formula, space group, experiment, functional, remark, formation energy from the elements [eV per atom]
Mg2TiSiO6, R3, -, PBE, doubtful: it includes the strain energy of another functional's geometry, -2.7
monoclinic Ba3Sr3P4O16, C2/m, -, PBE, doubtful: it includes the strain energy of another functional's geometry, -2.9
orthorhombic ZrPtS4, Imma, -, r²SCAN, -, -1.0
orthorhombic TiOBr, Pmmn, -, rev-vdW-DF2, -, -2.4
rhombohedral Zn2Sc3GaO8, R-3m, -, PBE, -, -2.6
monoclinic Y2ScIn3N6, Pm, -, r²SCAN, -, -0.9
rhombohedral Bi3Se4, R-3m, "formation enthalpy -204.5 kJ/mol (powder, 298 K, EMF of concentration cells)", MACE-MPA-0 (machine-learned potential), doubtful: it includes the strain energy of another functional's geometry, -0.3
triclinic In6Ga6As2PSb9, P1, -, r²SCAN, -, -0.3